## InS (indium monosulfide) (Pnnm), bismuth replacing indium (BiIn), 1 of 16 replaced
r2SCANh+SOC results
theoretical widest gap near the Fermi level: 0.938 eV
theoretical gap between filled and empty levels: 0.938 eV
observed: undoped InS (orthorhombic, Pnnm): band gap = 2.07 eV (4.2 K)

## NaRa$_{2}$O$_{6}$At (Fm$\bar{3}$m), neutral oxygen vacancy (VO), calculated in a cell of 30 atoms
DFT-HSE06 results
remark: doubtful
theoretical widest gap near the Fermi level: 1.223 eV

## K2NiF4-type Ca2SiO4 (I4/mmm)
PBE0 results
theoretical widest gap near the Fermi level: 6.881 eV
theoretical gap between filled and empty levels: 6.881 eV

## Mo2Se3Te (P-6m2), Cl substituting for Te, 1 in 6
rev-vdW-DF2 results
theoretical widest gap near the Fermi level: 0.450 eV
theoretical gap between filled and empty levels: 0.000 eV
observed: Mo2Se3Te (alloy, P63/mmc): optical gap = 1.42 eV (1 layer, photoluminescence peak)

## MoSCl$_{3}$ (P$\bar{1}$), arsenic replacing sulfur (AsS), 1 of 8 replaced
rVV10 results
remark: doubtful
theoretical widest gap near the Fermi level: 0.298 eV

## Cs$_{2}$CaCd$_{2}$Te$_{4}$ (P$\bar{1}$)
DFT (LDA) results
theoretical widest gap near the Fermi level: 1.346 eV
theoretical gap between filled and empty levels: 1.346 eV

## Al2BP2As (I-4m2), Sb substituting for P, 1 in 18
HSE12 results
theoretical widest gap near the Fermi level: 1.477 eV
theoretical gap between filled and empty levels: 1.477 eV

## Cd$_{3}$Sn$_{3}$WO$_{12}$ (R3), neutral oxygen self-interstitial (O$_\text{i}$), calculated in a cell of 38 atoms
DD-PBE0 results
theoretical widest gap near the Fermi level: 3.589 eV
theoretical gap between filled and empty levels: 3.589 eV

## GeS2 (P42/nmc), W substituting for Ge, 1 in 8
r2SCAN0 results
theoretical widest gap near the Fermi level: 1.207 eV
theoretical gap between filled and empty levels: 1.207 eV
observed: undoped GeS2 (amorphous): optical gap = 3.07 eV

## Li$_{4}$SSe (P4/mmm), nitrogen replacing sulfur (NS), 1 of 4 replaced
PBEsol+SOC results
theoretical widest gap near the Fermi level: 2.049 eV
theoretical gap between filled and empty levels: 0.000 eV

## AgHgSI (Pmma), chlorine replacing iodine (ClI) (6-fold site), 1 of 8 replaced
DFT-PBEsol results
theoretical widest gap near the Fermi level: 1.170 eV
theoretical gap between filled and empty levels: 1.170 eV

## MgV$_{2}$O$_{6}$ (magnesium metavanadate) (C2/m)
DFT-HSE06 results
remark: doubtful: this method may have relaxed the cell to another structure than the given one
theoretical widest gap near the Fermi level: 4.105 eV
theoretical gap between filled and empty levels: 4.105 eV